Formula & Space group & Case & Theory & Remark & Result & expt. \\
\hline
CH4Bi2O & P-421m & at 3 GPa & r²SCAN+D3(BJ) & - & density of states within about 0.4 eV of the Fermi level 0.172 states/eV per atom & - \\
Sr2Cr3As2O2 & I4/mmm & spins ferromagnetic & r2SCAN & - & density of states within about 0.4 eV of the Fermi level 0.350 states/eV per atom; spin polarisation near the Fermi level -22.41 %; largest spin moment on one atom 3.378 μB & Sr2Cr3As2O2 (I4/mmm): ordered moment 3.34 μB (for Cr, neutron powder diffraction) \\
TaTiIr$_{10}$ & Pmmm, orthorhombic & (001) in-plane biaxial strain of +2%, no out-of-plane cell relaxation & r2SCAN & - & density of states within about 0.4 eV of the Fermi level 0.758 states/eV per atom; energy relative to the unstrained cell 26.61 meV/atom; mean in-plane stress, positive in tension 14.04 GPa & - \\
Ta$_2$Co$_9$Ni & P4/mmm, tetragonal & - & r2SCAN & - & density of states within about 0.4 eV of the Fermi level 0.701 states/eV per atom; spin polarisation near the Fermi level -72.49 %; shear modulus (Hill average) 105.0 GPa; Young's modulus (Hill average) 272.5 GPa; elastic constant C11 316.9 GPa; elastic constant C12 196.1 GPa & - \\
Ge3Sc2Se3Te3 & R3m & +2.4% biaxial strain in the (0001) plane & LDA & - & density of states within about 0.4 eV of the Fermi level 0.272 states/eV per atom & - \\
MnRh$_4$Au & P$\bar{1}$, triclinic & - & HSE06 & - & density of states within about 0.4 eV of the Fermi level 0.542 states/eV per atom; spin polarisation near the Fermi level -20.90 %; largest spin moment on one atom 4.265 μB & - \\
Sr$_2$Fe$_3$O$_5$ & Cmmm, orthorhombic & without spin polarization & r2SCAN & - & density of states within about 0.4 eV of the Fermi level 1.142 states/eV per atom; energy relative to the ferromagnetic start 1490 meV per Fe atom & - \\
WTiSn2Se8 & C2/m & - & PBEsol & doubtful: the average over energy may be far from the value at the Fermi level itself, and can even change the other way & density of states within about 0.4 eV of the Fermi level 0.467 states/eV per atom & - \\
Pt$_2$PdNi$_4$ & C2/m, monoclinic & without spin polarization & r2SCAN & - & density of states within about 0.4 eV of the Fermi level 1.889 states/eV per atom & - \\
MgCuHfO$_4$ & Imma, orthorhombic & - & r2SCAN & - & density of states within about 0.4 eV of the Fermi level 0.125 states/eV per atom; spin polarisation near the Fermi level -92.12 %; largest spin moment on one atom 0.705 μB & - \\
MnFe2SiGe & Pmm2 & - & HSE06 & - & density of states within about 0.4 eV of the Fermi level 0.350 states/eV per atom; spin polarisation near the Fermi level -27.34 %; largest spin moment on one atom 3.881 μB & - \\
Nb2MnIr3 & Cmmm & spins parallel & HSE06 & - & density of states within about 0.4 eV of the Fermi level 0.433 states/eV per atom; spin polarisation near the Fermi level -36.89 %; largest spin moment on one atom 3.580 μB & - \\
InSnBi & Pnma & - & PBEsol & - & density of states within about 0.4 eV of the Fermi level 0.481 states/eV per atom & - \\
Sb2Ga2PAs3 & F-43m & - & revTPSS & - & density of states within about 0.4 eV of the Fermi level 0.530 states/eV per atom & - \\
TiCr2Pd9 & P4/mmm & - & PBEsol & - & density of states within about 0.4 eV of the Fermi level 0.952 states/eV per atom; spin polarisation near the Fermi level 48.18 %; shear modulus (Hill average) 83.47 GPa; Young's modulus (Hill average) 218.9 GPa; elastic constant C11 260.9 GPa; elastic constant C12 166.1 GPa & - \\
Rh$_4$NiAuZn$_6$ & I4/mmm, tetragonal & - & SG4 & - & density of states within about 0.4 eV of the Fermi level 0.465 states/eV per atom & - \\
NaLuRhSb & P$\bar{4}$3m, cubic & - & r2SCAN & - & density of states within about 0.4 eV of the Fermi level 0.300 states/eV per atom; energy relative to the F-43m order 131.9 meV/atom & - \\
Mn$_3$Pb & P4mm, tetragonal & - & r2SCAN & - & density of states within about 0.4 eV of the Fermi level 0.718 states/eV per atom; largest spin moment on one atom 3.948 μB & - \\
Ti$_5$S$_4$Se$_6$ & C2/m, monoclinic & C2/m site ordering, fraction of unlike pairs = 53% & rSCAN & - & density of states within about 0.4 eV of the Fermi level 0.257 states/eV per atom & - \\
NiAu2 & I4/mmm & - & TM & - & density of states within about 0.4 eV of the Fermi level 1.151 states/eV per atom & - \\
ZrTiC2 & P-3m1 & - & r²SCAN+SOC & - & density of states within about 0.4 eV of the Fermi level 0.147 states/eV per atom & - \\
Re3Fe7Ni2Pd2 & P4mm & - & PBEsol & - & density of states within about 0.4 eV of the Fermi level 1.047 states/eV per atom; spin polarisation near the Fermi level -32.05 %; largest spin moment on one atom 2.807 μB & - \\
Zr$_8$SiC$_3$ & R$\bar{3}$m, rhombohedral & lattice fixed to that of Ti$_8$SiC$_3$ & r²SCAN+rVV10 & - & density of states within about 0.4 eV of the Fermi level 0.506 states/eV per atom & - \\
Mn$_4$Ru$_2$Pd$_2$CoNi$_3$ & I4mm, tetragonal & - & r2SCAN & - & density of states within about 0.4 eV of the Fermi level 0.674 states/eV per atom; spin polarisation near the Fermi level 11.66 %; largest spin moment on one atom 3.835 μB & - \\